DFT results

Ti2MgO4 (space group R3m, No. 160), pH: 7 / a Pourbaix diagram (r2SCAN, with tabulated energies of ions and oxides) / driving force to decompose in water at pH 7 and 1.23 V: 0.64 eV per atom / share of its atoms other than O and H that dissolve or leave as gas at pH 7 and 1.23 V: 33 % / volume of the solids with oxygen that it turns into at pH 7 and 1.23 V, over its own: 0.8
Be3Ni2Si (space group R-3m, No. 166), pH: 7 / a Pourbaix diagram (r2SCAN, with tabulated energies of ions and oxides) / driving force to decompose in water at pH 7 and 1.23 V: 4.99 eV per atom / share of its atoms other than O and H that dissolve or leave as gas at pH 7 and 1.23 V: 33 % / volume of the solids with oxygen that it turns into at pH 7 and 1.23 V, over its own: 1.6
1T-NbS2 (space group P-3m1, No. 164), pH: 7 / a Pourbaix diagram / driving force to decompose in water at pH 7 and 1.23 V: 6.25 eV per atom / share of its atoms other than O and H that dissolve or leave as gas at pH 7 and 1.23 V: 67 % / volume of the solids with oxygen that it turns into at pH 7 and 1.23 V, over its own: 0.7
HfBi2La2CaO4 (space group Amm2, No. 38), pH: 7 / a Pourbaix diagram (r2SCAN, with tabulated energies of ions and oxides) / driving force to decompose in water at pH 7 and 1.23 V: 1.78 eV per atom / share of its atoms other than O and H that dissolve or leave as gas at pH 7 and 1.23 V: 50 % / volume of the solids with oxygen that it turns into at pH 7 and 1.23 V, over its own: 0.6